The (10-11) facet of rhombohedral Sn4PdIr2 (R-3m) (3.6 Å thick layer) was studied in DFT (r2SCAN), where its work function equals 4.31 eV.
Within HISS, the (111) facet of cubic WV (Fd-3m) (14.1 Å thick layer) is found to have a work function of 3.90 eV.
hexagonal Ti2C (P-62m) was studied in DFT (r2SCAN), where its D_calc equals 5.147 g/cm^3, its avg. NN distance rNN equals 2.328 Å, its a equals 6.111 Å, its unit-cell edge length c equals 3.225 Å and its mean separation ⟨d⟩ between carbon and its 9 closest neighbors equals 2.381 Å.
Within PET-OMat-S (machine-learned potential), Mg_Ta^{0} in rhombohedral MnTa3Mg4N8 (R-3m) (32-atom cell, chemical potentials of the pure elements) is found to have a formation energy of 0.71 eV.
The (100) surface of AgHg2AlS4 (I-42m) (5.8 Å film) was studied in hybrid DFT (HSE06), where its calculated Eg equals 3.08 eV.
Gd_W in scheelite-type WBaO4 (substituted fraction x = 1/4) was studied in DFT-PBEsol, where its substitution energy E_sub equals 5.52 eV.
tetragonal Ag8Pt (I4/mmm) was studied in DFT-PBEsol, where its DOS within ~0.2 eV of EF equals 0.254 states/eV per atom.
Within DFT (r2SCAN), Pt6S7O (R32) is found to have a D_calc of 8.956 g/cm^3, an avg. NN distance rNN of 2.219 Å, an a of 8.960 Å, a unit-cell edge length c of 11.29 Å, a mean separation ⟨d⟩ between oxygen and its 3 closest neighbors of 2.094 Å and a mean separation ⟨d⟩ between sulfur and its 3 closest neighbors of 2.287 Å.
Within LDA+U, a two-dimensional structure of orthorhombic CoTeMoO6 (P21212) (2L) (remark: not the ground state) is found to have a largest atomic spin magnetic moment of 2.630 μ_B.
A neutral S-on-Se antisite (next to 4 Zn) in Mg2Zn4S3Se3 (Cm) (48-atom cell, from the pure elements) was studied in DFT (LDA) (remark: doubtful: it includes the strain energy of another functional's geometry), where its formation energy equals -0.31 eV.
tetragonal Ir3Ti2Ca (P4/mmm) was studied in DFT-PBEsol, where its C33 equals 267.3 GPa, its C44 equals 65.99 GPa, its Voigt-Reuss-Hill Poisson ratio ν_VRH equals 0.296, its longitudinal sound velocity vl (polycrystalline) equals 4.570 km s⁻¹, its transverse sound velocity vt of the polycrystalline aggregate equals 2.460 km s⁻¹ and its Debye temperature from elastic wave velocities equals 323.2 K.
As_Sc (8-fold site) in hexagonal Sc5Si3 (P63/mcm) (substituted fraction x = 1/20) was studied in MS-B86bl, where its DOS within ~0.4 eV of EF equals 0.623 states/eV per atom.
When BiCoZr (F-43m) is measured, the longitudinal speed of sound is 4.613 km/s (polycrystal, 295 K, ultrasonic speeds of sound), the transverse speed of sound is 2.558 km/s (polycrystal, 295 K, ultrasonic speeds of sound) and the Debye temperature is 314 K (polycrystal, 295 K, from elastic constants, ultrasonic speeds of sound). cubic BiCoZr (F-43m) was studied in DFT (r2SCAN), where its longitudinal sound velocity vl (polycrystalline) equals 4.710 km s⁻¹, its transverse sound velocity vt of the polycrystalline aggregate equals 2.634 km s⁻¹ and its Debye temperature from elastic wave velocities equals 323.1 K.
Within DFT (r2SCAN), the (010) facet of monoclinic GaIn4PAs4 (Cm) (6.3 Å thick layer) is found to have a surface energy γ of 0.65 J/m2.
Within SCAN+rVV10, orthorhombic ZnCd2MgTe2S2 (Cmm2) is found to have a heat of formation of -0.76 eV atom⁻¹.
Within DFT (LDA), Tl3InTe2 (Cm) (remark: doubtful: it includes the strain energy of another functional's geometry) is found to have a heat of formation of -0.19 eV atom⁻¹.
Within LAK, orthorhombic SnBi2O5 (Cmc21) is found to have a calculated Eg of 2.40 eV.
tetragonal Sn2Pb3S3Se2 (I4mm) was studied in DFT-PBEsol, where its calculated Eg equals 0.00 eV.
Within hybrid DFT (HSE06), the (100) surface of BaAgSF (P4/nmm) (12.6 Å film) is found to have a surface energy γ of 0.59 J/m2.
V_Sn^{0} (6-fold site) in monoclinic SnCl2 (C2/m) (27 atoms per supercell) was studied in rVV10, where its average displacement of first-nearest-neighbor atoms away from the defect site equals -0.086 Å and its maximum host-atom displacement equals 0.474 Å.
Within DFT (r2SCAN), the (001) facet of monoclinic Al2GaMg2 (P2/m) (20.7 Å thick layer) (remark: doubtful) is found to have a DOS within ~0.2 eV of EF of 0.383 states/eV per atom.
Ca3PBrCl2 (P4/mmm) was studied in LAK, where its hole effective mass (harmonic mean over directions) equals 0.516 m0 and its Ca3PBr3–Ca3PCl3 mixing energy (Pm-3m endmembers as reference) equals 5.041 meV atom⁻¹.
The (11-20) facet of rhombohedral InAu3Sc4 (R-3m) (4.8 Å thick layer) was studied in DFT (r2SCAN), where its DOS within ~0.2 eV of EF equals 0.991 states/eV per atom.
As measured, bulk NbYO4 (C2/c) has an optical gap of 4.4 eV (luminescence excitation spectrum). Within DFT (r2SCAN), the (101) facet of tetragonal NbYO4 (I41/a) (14.0 Å thick layer) (remark: doubtful: the cells may differ in a second way, such as a distortion that only some of them made, so their differences needn't come from the stated change) is found to have a calculated Eg of 4.13 eV.
Within DFT-PBEsol, tetragonal ordered InAs0.2Sb0.8 (I-4) is found to have a heat of formation of -0.09 eV atom⁻¹.
trigonal CuNi2Co7 (P3m1) was studied in DFT (r2SCAN), where its DOS within ~0.4 eV of EF equals 0.731 states/eV per atom, its near-EF spin polarization equals -63.49 % and its largest atomic spin magnetic moment equals 1.913 μ_B.
Y_Pt^{0} in tetragonal Pt2RhY (P4/mmm) (32 atoms per supercell) was studied in r²SCAN+SOC, where its DOS within ~0.4 eV of EF equals 0.706 states/eV per atom.
cubic Sn4Tl4Ca4Li3Na (P-43m) was studied in PET-MAD-S 1.6 (machine-learned potential), where its heat of formation equals -0.44 eV atom⁻¹.
Within DFT-PBEsol, rhombohedral InZn2Sr (R3m) is found to have a Debye temperature from elastic wave velocities of 245.0 K.
The (100) surface of BaRh2Zn2 (I4/mmm) (11.2 Å film) was studied in hybrid DFT (HSE06), where its work function equals 3.47 eV.
rhombohedral GeSbSe3 (R-3) was studied in PET-OMat-S+D3(BJ) (machine-learned potential), where its bulk modulus B equals 30 GPa.
orthorhombic ZrCu3NaTe2S2 (Cmm2) was studied in DFT (LDA), where its hole effective mass (harmonic mean over directions) equals 0.420 m0.